Simulation summary

W<sub>8</sub>NbMo in #2, -3% biaxial strain in the (001) plane by r²SCAN -> average volume per atom 15.5 Å^3/atom
ZrNi2Si2 in I4/mmm, -0.75% uniaxial strain along [001] by BLYP -> average volume per atom 14.4 Å^3/atom [observed: unstrained ZrNi2Si2 (I4/mmm): volume 13.61 Å³/atom (diffraction)]
Zr<sub>3</sub>AuAl<sub>3</sub>Si<sub>2</sub> in #189 by optB86b-vdW -> average volume per atom 17.3 Å^3/atom
PbFCl-type SrFI by PET-MAD-S 1.6 (machine-learned potential) -> average volume per atom 27.2 Å^3/atom
EuC<sub>2</sub> (europium dicarbide) in #139 by mBEEF -> average volume per atom 17.3 Å^3/atom [observed: EuC2 (C2/c): volume 18.70 Å³/atom (298 K, diffraction)]
Co2NiAl3 in C2/m, -4.5% biaxial strain in the (001) plane by GGA-PBEsol -> average volume per atom 11.3 Å^3/atom
Cd<sub>3</sub>ZnSe<sub>4</sub> in #121 by r²SCAN -> average volume per atom 27.2 Å^3/atom
SnY3C in Pm-3m by GGA-PBEsol -> average volume per atom 22.6 Å^3/atom